First-principles data

According to DFT-r2SCAN, Ti3Mo2Cu5 in P3m1 has a volume of 14 A^3/atom.
According to SevenNet-0 (machine-learned potential), Cd3SSeTe in P3m1 has a lowest zone-center optical phonon frequency (negative if imaginary) of -34.09 cm-1.
At the DFT-PBEsol level, VSiC2 in P6_3mc (same cell size and shape as ZrSiC2) shows a total magnetic moment per atom of 0.2 μB/atom.
According to GFN1-xTB (tight binding), ordered Ge0.125Sn0.875 in P-43m has a lowest zone-center optical phonon frequency (negative if imaginary) of 14.30 cm-1.
According to SevenNet-0 (machine-learned potential), platinum silicide (PtSi) in Pm-3m has a ΔH_f of -0.3 eV per atom. In experiments on PtSi (Pnma), the formation enthalpy is -120 kJ/mol, or -0.62 eV/atom (298.15 K).
At the GW (G0W0@PBE) level, CuSbPCl in P3m1 (-2.25% biaxial strain in the (0001) plane) shows a calculated band gap E_g of 0.5 eV.
According to PET-OMat-S+D3(BJ) (machine-learned potential), HfZr3O8 in Amm2 (-1% biaxial strain in the (001) plane) has a total energy per atom referenced to zero strain of 3.988 meV/atom and a mean in-plane normal stress in the tension-positive convention of -5.762 GPa.
According to AM05, ordered Cd0.375Zn0.625 in Pmm2 has a calculated band gap E_g of 0.0 eV.
According to PBE+D3(BJ), AlBNP in P-6m2 (+3% [11-20] uniaxial strain, lateral dimensions fixed) has a total energy per atom referenced to zero strain of 16.62 meV/atom and an axial stress under uniaxial loading (tensile positive) of 12.29 GPa.
According to PBE0@PBE, WMo3S3Te5 in Pm (external pressure of 1 GPa) has a calculated band gap E_g of 1.7 eV.
According to PBE+D3(BJ), HfMoSe4 in P-3m1 (biaxial ε_∥ = +1.5%, (0001) plane) has a near-Fermi-level density of states (DOS, window half-width ≈ 0.4 eV) of 0.186 states/eV per atom, a total energy per atom referenced to zero strain of 5.334 meV/atom and a mean in-plane normal stress in the tension-positive convention of 2.670 GPa.
According to GFN1-xTB (tight binding), Al7P3As2Sb2 in R3m (-1.5% biaxial strain in the (0001) plane) has a total energy per atom referenced to zero strain of 4.425 meV/atom and a mean in-plane normal stress in the tension-positive convention of -2.167 GPa.